{"compound": "ordered Cd₀.₅Zn₀.₅Se", "space_group": "P3m1", "method": "PBE", "computed E_gap [eV]": 0.6, "experimental value": "Cd0.5Zn0.5Se (alloy, F-43m): band gap 2.1 eV (experimental value quoted from Adachi's 2009 compilation)"}
{"compound": "Ge₂BiGaTe₅", "space_group": "P3m1", "system": "-3% equibiaxial strain in (0001)", "method": "HSE06", "computed E_gap [eV]": 0.0}
{"compound": "Ni₃PtSi₄", "space_group": "Pmc2₁", "system": "+3% equibiaxial strain in (001)", "method": "revTPSS", "computed E_gap [eV]": 0.0}
{"compound": "C15 CaPd2", "space_group": "Fd-3m", "system": "at 1.5 GPa", "method": "LDA (VWN)", "computed E_gap [eV]": 0.0}
{"compound": "ordered KCl₀.₅Br₀.₅", "space_group": "R-3m", "system": "+0.5% equibiaxial strain in (0001)", "method": "r2SCAN", "computed E_gap [eV]": 5.2}
{"compound": "ZrSrO₃", "space_group": "P4/mbm", "method": "PBE0@PBE", "computed E_gap [eV]": 5.9}
{"compound": "NbHf₂CN₂", "space_group": "Imm2", "method": "WC", "computed E_gap [eV]": 0.0}
{"compound": "ordered CdS₀.₅Se₀.₅", "space_group": "P6₃mc", "system": "in the unit cell of Hg₂SSe", "method": "PBEsol0", "computed E_gap [eV]": 2.0}
{"compound": "ZnHgSTe", "space_group": "P3m1", "system": "under biaxial strain of +1.5% in the (0001) plane, other dimensions fixed", "method": "PBE", "computed E_gap [eV]": 0.0}
{"compound": "ordered Sn₀.₂Si₀.₈C", "space_group": "I-4", "method": "PW91", "computed E_gap [eV]": 1.7}
{"compound": "Al₄P₂AsSb", "space_group": "R3m", "method": "PBE", "computed E_gap [eV]": 0.4}
{"compound": "SnSb₂O₆", "space_group": "R3", "system": "[11-20] axis strained uniaxially by +1.5%", "method": "LDA", "computed E_gap [eV]": 1.2}
{"compound": "Sc2GaN3", "space_group": "I4/mmm", "system": "on the lattice of Sc2InN3", "method": "LDA", "computed E_gap [eV]": 0.4}
{"compound": "ordered TiGe₀.₂₅Si₁.₇₅", "space_group": "C2", "system": "[001] axis strained uniaxially by -1.2%", "method": "PBE", "computed E_gap [eV]": 0.0}
{"compound": "HfTi2VO8", "space_group": "Cm", "method": "PBE0", "computed E_gap [eV]": 3.7}
{"compound": "cubic TiSrO₃", "space_group": "Pm-3m", "system": "under biaxial strain of +2.4% in the (001) plane, other dimensions fixed", "method": "GW (G0W0@PBE)", "computed E_gap [eV]": 3.0, "experimental value": "unstrained TiSrO3 (cubic perovskite, Pm-3m): band gap 3.3 eV (indirect, approximate)"}